Simulation summary

When ordered Hf0.5Ti0.5GeSi in F222, no. 22 is calculated with PET-MAD-S 1.6 (machine-learned potential), the mean atomic volume is 15.9 Å³/atom.

When B4As2BiSb in P-42m, no. 111 is calculated with PET-OMat-S (machine-learned potential), the mean atomic volume is 16.7 Å³/atom.

When Ag3In in P-6m2, no. 187 is calculated with revPBE, the mean atomic volume is 20.4 Å³/atom. When Ag3In (Pm-3m) is measured, the volume is 17.79 Å³/atom (diffraction).

When ordered TiSi0.5Ge0.5 in C2/m, no. 12 is calculated with PBE, the mean atomic volume is 15.5 Å³/atom.

We ran PBE on SnGeSi2O8 in Immm and found that its mean atomic volume is 9.6 Å³/atom.

When MgPbO2 in P4mm is calculated with LDA, the mean atomic volume is 16.4 Å³/atom.

When SiO2 in Pna2_1, no. 33 is calculated with PBE, the mean atomic volume is 15.6 Å³/atom. Experimentally, SiO2 (P3221) has a volume of 13.03 Å³/atom (diffraction).

When Ta3NbN4 in C2 is calculated with AM05, the mean atomic volume is 10.6 Å³/atom.

When Sn2GeSe6 in C2/m, no. 12 is calculated with PET-OMAD-S+D3(BJ) (machine-learned potential), the mean atomic volume is 22.5 Å³/atom.

We ran PBE on rock-salt LiCl in Fm-3m, no. 225 and found that its mean atomic volume is 17.1 Å³/atom. Experimentally, it has a volume of 17.00 Å³/atom (diffraction).

We ran MACE-MPA-0 (machine-learned potential) on zinc-blende GaAs and found that its mean atomic volume is 23.6 Å³/atom. Experiment gives it a volume of 22.59 Å³/atom (diffraction).

When Bi2O2Se in Fmmm, no. 69 is calculated with MACE-MPA-0 (machine-learned potential), the mean atomic volume is 19.1 Å³/atom. Experimentally, Bi2O2Se (I4/mmm) has a volume of 18.49 Å³/atom (diffraction).